DFT results

- sodium phosphide (NaP5) in #62: r2SCAN + spin-orbit coupling SOC-corrected r2SCAN band gap 1.59 eV
- PtH2Cl6 in #15: r2SCAN + spin-orbit coupling SOC-corrected r2SCAN band gap 1.81 eV
- silver copper aluminum fluoride (Ag2CuAlF6) in #12: r2SCAN + spin-orbit coupling SOC-corrected r2SCAN band gap 1.76 eV
- Ta3SeIBr6 in #156: r2SCAN + spin-orbit coupling SOC-corrected r2SCAN band gap 0.95 eV
- Sb2O2S in #11: r2SCAN + spin-orbit coupling SOC-corrected r2SCAN band gap 2.42 eV
- Sn2NaIBr4 in #12: r2SCAN + spin-orbit coupling SOC-corrected r2SCAN band gap 2.36 eV
- ordered LiIn0.5Ga0.5S2 in #82: r2SCAN + spin-orbit coupling SOC-corrected r2SCAN band gap 3.09 eV
- C9H7ClN2 in #2: r2SCAN + spin-orbit coupling SOC-corrected r2SCAN band gap 2.97 eV
- strontium gallium titanium oxide (Sr3Ga10TiO20) in #12: r2SCAN + spin-orbit coupling SOC-corrected r2SCAN band gap 3.41 eV
- Tl6SeI4 in #128: r2SCAN + spin-orbit coupling SOC-corrected r2SCAN band gap 1.48 eV [lab value: band gap = 1.86 eV (tetragonal, direct)]
- PdTeO3 in #12: r2SCAN + spin-orbit coupling SOC-corrected r2SCAN band gap 0.43 eV
- HfRbSe2F in #11: r2SCAN + spin-orbit coupling SOC-corrected r2SCAN band gap 1.64 eV
- NaY3SiS7 in P63: r2SCAN + spin-orbit coupling SOC-corrected r2SCAN band gap 2.55 eV
- LuSF in R-3m: r2SCAN + spin-orbit coupling SOC-corrected r2SCAN band gap 2.67 eV
- AlSnO4B in #62: r2SCAN + spin-orbit coupling SOC-corrected r2SCAN band gap 3.11 eV [lab value: band gap = 3.73 eV (powder, UV/Vis diffuse reflectance)]
- Cs3SiS3 in C2/m: r2SCAN + spin-orbit coupling SOC-corrected r2SCAN band gap 2.93 eV
- thallium strontium bismuth oxide (Tl3Sr2BiO8) in #160: r2SCAN + spin-orbit coupling SOC-corrected r2SCAN band gap 1.67 eV
- lithium bismuth oxide (LiBiO2) in #129: r2SCAN + spin-orbit coupling SOC-corrected r2SCAN band gap 1.03 eV
- silver phosphide (Ag3P11) in #8: r2SCAN + spin-orbit coupling SOC-corrected r2SCAN band gap 0.96 eV
- lanthanum indium sulfide (LaInS3) in #62: r2SCAN + spin-orbit coupling SOC-corrected r2SCAN band gap 1.34 eV
- PoO4Se in #46: r2SCAN + spin-orbit coupling SOC-corrected r2SCAN band gap 2.59 eV
- LaSrSe2F in #129: r2SCAN + spin-orbit coupling SOC-corrected r2SCAN band gap 0.31 eV
- CeBr3Cl in C2/m: r2SCAN + spin-orbit coupling SOC-corrected r2SCAN band gap 0.88 eV
- Na5IO4Cl2 in Amm2: r2SCAN + spin-orbit coupling SOC-corrected r2SCAN band gap 3.69 eV